Computed values

At the HSE06@PBE level, a cubic double perovskite BYNO(110) slab (9.0 Å thick film) shows an ionisation energy of 6.51 eV.

According to AM05, a copper dopant on a chromium site in Sr3CrN3 [P6_3/m, hexagonal] (1 of 4 replaced) (remark: doubtful: it includes the strain energy of another functional's geometry) has a ΔE_sub of 2.98 eV.

At the PBE0@PBE level, a (110)-oriented surface of sodium hydride (NaH) [Fm-3m, cubic] (8.5 Å thick film) shows a theoretical bandgap of 4.28 eV.

According to DFT (PBEsol), LiAlO2 [P41212] has a formation energy from the elements of -2.79 eV per atom. Measurements on LiAlO2 (P41212) find a formation enthalpy of -1190 kJ/mol (298 K, Kubaschewski's thermochemical tables).

At the r2SCAN+D3(BJ) level, ordered Hf0.75Ti0.25S2 [P2/m, monoclinic] (remark: doubtful) shows an electron band mass of 0.71 m_e.

According to BLYP, a hcp palladium(10-10) slab (14.4 Å thick film) (remark: doubtful) has a work function Φ of 4.92 eV. As measured, Pd (Fm-3m) has a work function of 5.12 eV (given as chemical potential of solid metal).

According to HSE06@PBE, GeSi2 [Imm2, orthorhombic] (remark: doubtful: the k-points may have missed a band edge, or a crossing of bands) has a theoretical largest energy gap near the Fermi level of 1.155 eV and a theoretical gap between the highest occupied and lowest unoccupied levels of 1.155 eV.

At the PBE+rVV10L+U level, Zn6Se3TeS2 [P2, monoclinic] shows a theoretical bandgap of 0.63 eV.

At the vdW-DF2 level, O substituting for H in δ-TiH2 [Fm-3m] (1 in 16) shows a density of states within about 0.4 eV of the Fermi energy of 0.485 states/eV per atom.

According to DFT (PBEsol), NaBiSn2O6 [R3, rhombohedral] has an electron band mass of 1.02 m_e.

At the DFT (r2SCAN) level, an ordered CoGe0.4Si0.6(101) slab [P4/mmm, tetragonal] (10.8 Å thick film) shows a density of states within about 0.2 eV of the Fermi energy of 0.436 states/eV per atom, a spin polarization P close to the Fermi level of 10.44 % and a max. atomic spin moment m_s of 1.229 μ_B.

According to DFT (r2SCAN), InGaTe5 [I-4, tetragonal] (remark: doubtful: it includes the strain energy of another functional's geometry) has an excess enthalpy over a mechanical mixture of I4/m Ga2Te5 and I4/m In2Te5 of 4.819 meV per atom.